Compound & Symmetry & Case & Theory & Remark & Result & experiment \\
\hline
Al$_4$RhCo$_3$ & Im-3m, #229 & - & DFT-PBEsol & - & ν (Hill average) 0.253; longitudinal sound velocity v$_l$ (polycrystalline) 7.191 km s⁻¹; polycrystalline transverse sound velocity 4.133 km s⁻¹; elastic Debye temperature θ$_D$ 600.4 K & - \\
Rh$_2$MnSb & I4/mmm, #139 & - & DFT-r2SCAN & - & ν (Hill average) 0.319; longitudinal sound velocity v$_l$ (polycrystalline) 5.222 km s⁻¹; polycrystalline transverse sound velocity 2.693 km s⁻¹; elastic Debye temperature θ$_D$ 361.6 K & - \\
MnMg$_2$Se$_3$ & Imm2, #44 & - & DFT-PBEsol & - & ν (Hill average) 0.372; longitudinal sound velocity v$_l$ (polycrystalline) 4.341 km s⁻¹; polycrystalline transverse sound velocity 1.962 km s⁻¹; elastic Debye temperature θ$_D$ 223.8 K & - \\
Cu$_3$MoTe$_4$ & P-43m, #215 & - & DFT (LDA) & - & ν (Hill average) 0.289; longitudinal sound velocity v$_l$ (polycrystalline) 3.109 km s⁻¹; polycrystalline transverse sound velocity 1.694 km s⁻¹; elastic Debye temperature θ$_D$ 195.4 K & - \\
Al$_4$CuPt$_2$ & I4/mmm, #139 & lattice parameters set to Co$_2$CuAl$_4$ values & DFT-PBEsol & - & ν (Hill average) 0.334; longitudinal sound velocity v$_l$ (polycrystalline) 5.629 km s⁻¹; polycrystalline transverse sound velocity 2.813 km s⁻¹; elastic Debye temperature θ$_D$ 396.4 K & - \\
OsBe$_4$Ge & F-43m, #216 & - & DFT-r2SCAN & - & ν (Hill average) 0.316; longitudinal sound velocity v$_l$ (polycrystalline) 5.844 km s⁻¹; polycrystalline transverse sound velocity 3.030 km s⁻¹; elastic Debye temperature θ$_D$ 475.5 K & - \\
PbZn$_3$Te$_4$ & Pm-3m, #221 & - & DFT-PBEsol & - & ν (Hill average) 0.297; longitudinal sound velocity v$_l$ (polycrystalline) 3.514 km s⁻¹; polycrystalline transverse sound velocity 1.886 km s⁻¹; elastic Debye temperature θ$_D$ 213.2 K & - \\
Ir$_2$FeV & Pmmm, #47 & - & DFT-PBEsol & - & ν (Hill average) 0.272; longitudinal sound velocity v$_l$ (polycrystalline) 5.419 km s⁻¹; polycrystalline transverse sound velocity 3.031 km s⁻¹; elastic Debye temperature θ$_D$ 427.2 K & - \\
Cu$_7$Rh & Fm-3m, #225 & - & DFT-HSE06 & - & ν (Hill average) 0.351; longitudinal sound velocity v$_l$ (polycrystalline) 4.730 km s⁻¹; polycrystalline transverse sound velocity 2.264 km s⁻¹; elastic Debye temperature θ$_D$ 328.9 K & - \\
MnNi3S4 & P-43m & - & GAM & - & ν (Hill average) 0.277; longitudinal sound velocity v$_l$ (polycrystalline) 4.988 km s⁻¹; polycrystalline transverse sound velocity 2.769 km s⁻¹; elastic Debye temperature θ$_D$ 355.2 K & - \\
zincblende strontium oxide & F-43m, #216 & - & DFT-r2SCAN & doubtful & ν (Hill average) 0.402; longitudinal sound velocity v$_l$ (polycrystalline) 4.640 km s⁻¹ & SrO (Fm-3m): Poisson's ratio = 0.235 (isotropic average of measured elastic constants), longitudinal speed of sound = 5.761 km/s (240 K, Hill average of single-crystal elastic constants) \\
Rb2CdPbTe4 & I-42m & - & DFT-PBEsol & doubtful: two programs disagree under PBEsol & ν (Hill average) 0.344; polycrystalline transverse sound velocity 1.013 km s⁻¹; elastic Debye temperature θ$_D$ 103.3 K & - \\
Cu$_7$Ag & Fm-3m, #225 & - & N12 & - & ν (Hill average) 0.329; longitudinal sound velocity v$_l$ (polycrystalline) 4.609 km s⁻¹; polycrystalline transverse sound velocity 2.329 km s⁻¹; elastic Debye temperature θ$_D$ 336.1 K & - \\
PtW$_3$ & Pm-3n, #223 & - & DFT-r2SCAN & - & ν (Hill average) 0.345; longitudinal sound velocity v$_l$ (polycrystalline) 4.869 km s⁻¹; polycrystalline transverse sound velocity 2.369 km s⁻¹; elastic Debye temperature θ$_D$ 316.1 K & - \\
α-carbon monoxide & - & - & r2SCAN+D3(BJ) & - & ν (Hill average) 0.331 & - \\
Fe$_3$ZnS$_4$ & P-43m, #215 & - & DFT-PBEsol & not the ground state; doubtful & ν (Hill average) 0.368; longitudinal sound velocity v$_l$ (polycrystalline) 4.772 km s⁻¹; polycrystalline transverse sound velocity 2.180 km s⁻¹; elastic Debye temperature θ$_D$ 297.8 K & - \\
Rh$_7$Si & Fm-3m, #225 & - & DFT-PBEsol & - & ν (Hill average) 0.273; longitudinal sound velocity v$_l$ (polycrystalline) 6.487 km s⁻¹; polycrystalline transverse sound velocity 3.627 km s⁻¹; elastic Debye temperature θ$_D$ 507.3 K & - \\
GaNi$_2$S$_4$ & Fd-3m, #227 & - & DFT-r2SCAN & - & ν (Hill average) 0.356; longitudinal sound velocity v$_l$ (polycrystalline) 5.739 km s⁻¹; polycrystalline transverse sound velocity 2.712 km s⁻¹; elastic Debye temperature θ$_D$ 357.3 K & - \\
rock-salt BaS & Fm-3m & - & DFT-HSE06 & - & ν (Hill average) 0.255; longitudinal sound velocity v$_l$ (polycrystalline) 4.290 km s⁻¹; polycrystalline transverse sound velocity 2.462 km s⁻¹; elastic Debye temperature θ$_D$ 254.1 K & - \\
HfTi$_3$O & Pm-3m, #221 & - & DFT-PBEsol & - & ν (Hill average) 0.280; longitudinal sound velocity v$_l$ (polycrystalline) 5.856 km s⁻¹; polycrystalline transverse sound velocity 3.239 km s⁻¹; elastic Debye temperature θ$_D$ 439.5 K & - \\
SnSrS$_3$ & Pm-3m, #221 & at a pressure of 12 GPa & DFT-r2SCAN & - & ν (Hill average) 0.319; longitudinal sound velocity v$_l$ (polycrystalline) 6.259 km s⁻¹; polycrystalline transverse sound velocity 3.224 km s⁻¹; elastic Debye temperature θ$_D$ 384.9 K & - \\
Ba2ZnMoO6 & Fm-3m & - & DFT (LDA) & - & ν (Hill average) 0.310; longitudinal sound velocity v$_l$ (polycrystalline) 5.952 km s⁻¹; polycrystalline transverse sound velocity 3.124 km s⁻¹; elastic Debye temperature θ$_D$ 445.9 K & - \\
ordered Ba$_{0.25}$Ca$_{0.75}$O & Pm-3m, #221 & - & DFT-HSE06 & - & ν (Hill average) 0.250; longitudinal sound velocity v$_l$ (polycrystalline) 6.590 km s⁻¹; polycrystalline transverse sound velocity 3.806 km s⁻¹; elastic Debye temperature θ$_D$ 498.3 K & - \\
CSe2 & C2/c & - & r2SCAN+D3(BJ) & doubtful & ν (Hill average) 0.275 & - \\
Cu$_6$LuSe$_8$ & Fm-3m, #225 & - & DFT-r2SCAN & - & ν (Hill average) 0.395; longitudinal sound velocity v$_l$ (polycrystalline) 3.904 km s⁻¹; polycrystalline transverse sound velocity 1.627 km s⁻¹; elastic Debye temperature θ$_D$ 184.7 K & - \\
V7Ge & Pm-3 & - & DFT-HSE06 & - & ν (Hill average) 0.286; longitudinal sound velocity v$_l$ (polycrystalline) 7.119 km s⁻¹; polycrystalline transverse sound velocity 3.898 km s⁻¹; elastic Debye temperature θ$_D$ 548.8 K & - \\
NiIrBa$_2$O$_6$ & Fm-3m, #225 & - & DFT-PBEsol & doubtful & ν (Hill average) 0.298; longitudinal sound velocity v$_l$ (polycrystalline) 5.452 km s⁻¹; polycrystalline transverse sound velocity 2.923 km s⁻¹; elastic Debye temperature θ$_D$ 417.0 K & - \\
InWBa$_2$O$_6$ & Fm-3m, #225 & - & DFT-r2SCAN & - & ν (Hill average) 0.302; longitudinal sound velocity v$_l$ (polycrystalline) 5.770 km s⁻¹; polycrystalline transverse sound velocity 3.075 km s⁻¹; elastic Debye temperature θ$_D$ 422.7 K & - \\
Cu$_9$NTe$_3$ & Pm-3m, #221 & - & DFT-PBEsol & - & ν (Hill average) 0.435; longitudinal sound velocity v$_l$ (polycrystalline) 3.855 km s⁻¹; polycrystalline transverse sound velocity 1.307 km s⁻¹; elastic Debye temperature θ$_D$ 178.1 K & - \\
RuBe$_4$Ge & F-43m, #216 & - & DFT-r2SCAN & - & ν (Hill average) 0.312; longitudinal sound velocity v$_l$ (polycrystalline) 6.657 km s⁻¹; polycrystalline transverse sound velocity 3.477 km s⁻¹; elastic Debye temperature θ$_D$ 546.4 K & - \\
ordered Sr$_{0.25}$Ca$_{0.75}$O & Pm-3m, #221 & - & DFT-PBEsol & - & ν (Hill average) 0.226; longitudinal sound velocity v$_l$ (polycrystalline) 7.266 km s⁻¹; polycrystalline transverse sound velocity 4.323 km s⁻¹; elastic Debye temperature θ$_D$ 584.9 K & - \\
NaCl-type scandium phosphide & - & - & DFT-r2SCAN & - & ν (Hill average) 0.221; longitudinal sound velocity v$_l$ (polycrystalline) 7.657 km s⁻¹; polycrystalline transverse sound velocity 4.580 km s⁻¹; elastic Debye temperature θ$_D$ 566.8 K & - \\